First-principles data

Compound	Space group	System	Functional	Result	expt.
Zn2Cd3SeTe4	I-4m2	-	CAM-B3LYP	computed minimum direct energy gap 3.902 eV	-
AgAcOSe	P4/nmm	(110)-plane biaxial strain: +1%	HSE	computed minimum direct energy gap 1.937 eV	-
Zn2P2O7	C2/c	-	HSE	computed minimum direct energy gap 5.955 eV	-
Ga4CN2O	I-42m	-	HSE	computed minimum direct energy gap 2.865 eV	-
SnGe3Si6	R3m	(0001)-plane biaxial strain: +2.4%	r²SCAN0	computed minimum direct energy gap 1.419 eV; strain energy per atom 15.79 meV atom⁻¹; average in-plane stress (tensile positive) 4.612 GPa	-
Li-Nb-Os-Pb compound LiNbOsPb	F-43m	in the LiNbOsSn lattice	HSE	computed minimum direct energy gap 1.871 eV	-
cadmium mercury sulfide (CdHg6S7)	R3m	-	HISS	computed minimum direct energy gap 0.975 eV; harmonic mean of the directional hole effective masses 0.236 m_0	-
tin diselenide	Fd-3m	-	HSE06+D3(BJ)	computed minimum direct energy gap 1.168 eV	SnSe2 (P-3m1): smallest direct gap = 1.62 eV (optical measurement)